DFT results

We ran PET-OMAD-S (machine-learned potential) on tetragonal ordered Ga0.8Al0.2Sb (I-4, No. 82) and found that its c44 is 35.68 GPa, its Poisson's ratio from the Hill-averaged bulk and shear moduli is 0.266, its HV (empirical estimate) is 4.077 GPa, its longitudinal sound velocity vl (polycrystalline) is 3.993 km/s, its shear sound speed (polycrystalline) is 2.256 km/s and its elastic-constant Debye temperature TD is 244.2 K.
We ran PBEsol on A-type actinium(III) oxide (external pressure of 8 GPa) (remark: without LO-TO splitting) and found that its highest phonon wavenumber at q = 0 (without LO–TO splitting) is 436 cm-1.
When rhombohedral EuNi3 (R-3m, No. 166) is calculated with HSE06 (remark: doubtful: the cells may be in different spin or electronic states, so their differences needn't come from the stated change), the average volume per atom is 17.8 A^3/atom.
Measurements on LiAlO2 (P41212) find a volume of 10.52 Å³/atom (diffraction). We ran AM05 on orthorhombic β-lithium aluminum oxide and found that its average volume per atom is 10.4 A^3/atom.
When monoclinic GaBiSe (P21/m, No. 11) is calculated with v2-sregTM, the computed band gap Eg is 0.53 eV.
We ran r2SCAN on hexagonal Pd5Zn (P-62m, No. 189) and found that its ρ0λ along c is 20.46 10⁻¹⁶ Ω m².
When tetragonal In4BiSb2Se (I-42m, No. 121) (+1% isotropic strain within the (100) plane) is calculated with r2SCAN, the average volume per atom is 36.2 A^3/atom.
When monoclinic Rb2LuScS4 (P2/m, No. 10) is calculated with r2SCAN+D3(BJ)-ATM, the low-frequency dielectric constant is 12.1.